Calculated properties

compound & symmetry & case & measured & method & remark & result \\
\hline
Ba8In2Ga & C2/m & - & - & r2SCAN & - & maximum local moment m_max 0.31 μB; saturation magnetisation μ_0M_s 0.02 T; absolute spin polarisation at the Fermi level 81 % \\
MgGe2O5 & Cmcm & - & - & HSE06 & - & V/N 10.5 Å^3/atom \\
CuCd2InS4 & I-42m & - & - & PBEsol & - & bulk modulus 68 GPa \\
ScNb4C4 & I4/m & - & - & Meep, on r²SCAN & - & wire-grid polarisation extinction ratio for 365 nm light 25.1 dB; TM transmittance of the wire-grid polarizer at 365 nm 66 % \\
In11S16 & P-4m2 & - & - & r2SCAN & - & minimum plasma energy over polarizations 1.70 eV; second-largest principal plasma energy ħω_p as a fraction of the largest 1; α_sol (flat surface) 80 %; visible light transmittance of a film 10 nm thick 87 %; plasmonic figure of merit −ε′/ε″ at 633 nm 0.00; reflectance (633 nm) 18 % \\
La9In3C2 & P-3m1 & - & - & Meep, on r²SCAN & - & contrast of the reticle's dense line/space pattern 93.4 %; two-pitch best-focus delta of the mask 13.6 nm \\
Al2Sn4O11 & P-1 & - & - & r²SCAN+rVV10 & - & V/N 12.4 Å^3/atom \\
Sc3AsTe3 & Pm-3m & - & - & HSE06 with spin-orbit coupling & - & theoretical Eg 0.00 eV \\
BaZrTeO6 & P-31c & - & - & MPB, on r²SCAN with the gap of HSE06 & - & minimum wavelength for anomalous GVD in a waveguide 636 nm \\
CoTiO3 & R-3 & - & volume 10.31 Å³/atom (diffraction) & r²SCAN+U & - & V/N 10.3 Å^3/atom \\
Zn2AsI & I-42d & - & - & AMSET without the carriers' screening of phonons (r²SCAN's bands fitted to HSE06's, with spin-orbit coupling) & - & AMSET-predicted Seebeck coefficient α at 900 K for 10¹⁹ cm⁻³ electron doping -203 μV K⁻¹; polar optical phonon scattering rate of electrons in the pure crystal at 900 K 192.3 per ps; relative contribution of polar optical phonons to electron scattering in the pure crystal at 900 K 94 %; electrical conductivity at an electron concentration of 10¹⁹ cm⁻³ and 900 K (AMSET) 74 S/cm \\
Rh2SnSi & Pmmn & - & - & r2SCAN & - & density 8.90 g/cm³; ΔE vs. competing phases -13 meV/atom; E_coh 5.40 eV atom⁻¹; D(EF) 0.29 per eV per atom \\
La3SbN2 & P21/m & temperature: 600, bands: hse06, carriers: electrons, doping: 19 & - & phonons at Γ and the response to a field (r²SCAN) & - & static dielectric constant used in AMSET 32.2; effective polar phonon frequency in energy units 28 meV \\
α-Ni2P2O7 & P21/c & - & - & r²SCAN+U & the magnetic order is undecided & magnetic moment 0.09 μ_B/atom \\
Pd5ZnSe & P4/mmm & - & - & r2SCAN & - & current spin polarization (I_maj − I_min)/(I_maj + I_min) 0.00 %; smallest principal value of the plasma frequency tensor 2.59 eV; largest plasma energy ħω_p along any direction 3.60 eV; ρ × λ 29.1 10⁻¹⁶ Ω m²; best-axis ρλ product 22.1 10⁻¹⁶ Ω m²; highest ρλ among the transport axes 34.7 10⁻¹⁶ Ω m² \\
Hg4TeSe3 & R3m & (10-11) surface & - & r²SCAN+rVV10 & - & surface energy σ 0.31 J/m2 \\